## Mg15BeNb32O96 (C2)
HSE06 results
calculated band gap: 5.15 eV

## K3OBr (Pm-3m)
HSE06 results
calculated band gap: 2.15 eV

## Ca2AgSbO6 (P21/c)
HSE06 results
calculated band gap: 2.56 eV

## Na3GaS3 (P21/c, #14)
HSE06 results
calculated band gap: 3.93 eV

## YInO3 (P63cm)
an optimally tuned hybrid with spin-orbit coupling results
calculated band gap: 4.35 eV
experiment: band gap = 3.8 eV (powder, diffuse reflectance edge)

## RhZn8GaSi6Sb16 (I-4, #82), non-spin-polarized
HSEsol results
calculated band gap: 0.23 eV

## cubic perovskite BaTiO3
r²SCAN+U+rVV10 results
calculated band gap: 2.35 eV
experiment: band gap = 3.41 eV (thermal gap from high-temperature equilibrium conductivity (above 600 C), conductivity minimum vs PO2)

## USe2Cl2 (C2/m, #12)
r²SCAN+rVV10 results
calculated band gap: 0.99 eV

## TiB (Cmcm, #63)
r2SCAN results
calculated band gap: 0.00 eV
experiment: TiB (Pnma): band gap = 0 eV (a metal, no gap)

## Sr3SmRhO6 (R-3c, #167)
DD-r²SCANH results
remark: 4f levels left out
calculated band gap: 4.75 eV

## ScRuGa2 (P21/m)
r2SCAN results
calculated band gap: 0.00 eV

## Hg2CdS3 (Cmc21, #36)
HSE06 results
calculated band gap: 1.03 eV

## In31RuTe16Se32 (Cm, #8)
HSE06 results
calculated band gap: 1.50 eV

## CaNiGe2 (Cmcm, #63)
r2SCAN results
calculated band gap: 0.00 eV

## Ag2MgSiTe4 (I-4, #82)
DD-r²SCANH with spin-orbit coupling results
calculated band gap: 1.77 eV

## DyCrO4 (I41/amd, #141)
HSE06 results
remark: 4f levels left out
calculated band gap: 2.00 eV